Simulation summary

Within r2SCAN, LiCaN in P4/nmm is found to have a computed band gap of 1.73 eV. NaLu(SeO4)2 in C2/m was studied in HSE06 (remark: without LO-TO splitting), where its top optical phonon equals 1014 cm-1. Ba2Pb in P63/mmc was studied in r2SCAN, where its net moment equals 0.00 μB/atom. Within r2SCAN+rVV10, Li3PH2 in Pmc21 is found to have a net moment of 0.00 μB/atom. SrSb2O2(CO3)2 in Ccc2 was studied in at 0 K, PBEsol, where its largest clamped Pockels coefficient r equals 12.89 pm/V, its largest clamped n³r equals 107.0 pm/V and its largest clamped n³r over the permittivity along the field equals 7.84 pm/V. Within r2SCAN, Mg2Rh in I4/mmm is found to have a phonon-limited resistivity at 300 K along the best direction of 4.96 μΩ cm, a ratio of the highest to the lowest resistivity by direction of 1.40, a phonon-limited resistivity at 77 K by Ziman's formula in r2SCAN of 0.94 μΩ cm, a rise of the phonon-limited resistivity with temperature at 300 K in r2SCAN of 0.371 % per K, a Drude lifetime of the electrons at 300 K in r2SCAN of 25.8 fs and a plasma energy in r2SCAN of 5.56 eV. In experiments on IrO2 (rutile, P42/mnm), the band gap is 0 eV (metallic, no gap). iridium oxide (IrO2) in P-3m1 was studied in vdW-DF3-opt2, where its computed band gap equals 0.00 eV. When NaSbO3 (R-3) is measured, the refractive index is 1.75 (powder, commercial grade, about 95% pure) and the size of the birefringence is 0.21 (at 589 nm, optically negative, rotary compensator). Within r2SCAN, of the electrons alone, at long wavelengths, pyrochlore sodium antimonate is found to have a refractive index of 1.786 and a birefringence of 0.000. Cr2Se3 in C2/m was studied in r2SCAN+rVV10 (remark: the magnetic order is undecided), where its net moment equals 1.20 μB/atom. Within LDA, UZr2C3 in Immm is found to have a repulsion by spin fluctuations μₛ of 0.19. In the lab, Ba3Ge2O4Te3 (R3m) shows a density of 5.366 g/cm³ (trigonal, X-ray density). Within r2SCAN, Ba3Ge2O4Te3 in R3m is found to have a density of 5.24 g/cm³, an energy above competing phases of -19 meV/atom and a cohesive energy of 4.69 eV/atom. LaCuTeSe in P21/m was studied in HSE06, where its computed least direct gap equals 1.72 eV. La2SeF4 in R-3m was studied in r2SCAN, where its density equals 6.10 g/cm³, its energy above competing phases equals -17 meV/atom and its cohesive energy equals 6.01 eV/atom. Within r2SCAN+rVV10, Ra2MgCl6 in Fm-3m is found to have an energy of formation of -2.72 eV/atom. Within r2SCAN, Ti5TaGeSb in Pmm2 is found to have an energy of formation of -0.38 eV/atom. Pt2O3F2 in C2/m was studied in r2SCAN, where its volume equals 11.6 Å³/atom. CaAl2C2 in P-3m1 was studied in r2SCAN with independent particles and HSE06's gap, where absorption reaches 1 per μm (remark: by direct transitions alone, 1.18 eV above the indirect gap), where its photon energy at which absorption reaches 1 per μm equals 2.77 eV. Within r2SCAN, Os2Be in I4/mmm is found to have a density of 18.09 g/cm³, a cohesive energy of 6.80 eV/atom and a states at Fermi level of 0.571 per eV per atom. Tl2Pb5F12 in I4/mmm was studied in r2SCAN+rVV10, where its net moment equals 0.00 μB/atom. HfSeS2 in Pm was studied in r2SCAN+D4, where its energy of formation equals -1.34 eV/atom. BaSn4Te5 in R-3m was studied in r2SCAN+rVV10, where its net moment equals 0.00 μB/atom. Within r2SCAN, ZrNiBi in F-43m is found to have a phonon-limited resistivity at 300 K along the best direction in r2SCAN of 51.97 μΩ cm, a ratio of the highest to the lowest resistivity by direction in r2SCAN of 1, a phonon-limited resistivity at 77 K by Ziman's formula of 10.26 μΩ cm, a rise of the phonon-limited resistivity with temperature at 300 K in r2SCAN of 0.35 % per K, a Drude lifetime of the electrons at 300 K in r2SCAN of 5.2 fs and a plasma energy in r2SCAN of 4.25 eV. sodium tricyanomethanide (NaC4N3) in P6322 was studied in DD-r2SCANH, where its computed band gap equals 6.45 eV. Within r2SCAN+rVV10, cubic Laves phase YPt2 is found to have a density of 14.39 g/cm³, an energy above competing phases of 34 meV/atom, a cohesive energy of 6.69 eV/atom and a states at Fermi level of 0.45 per eV per atom.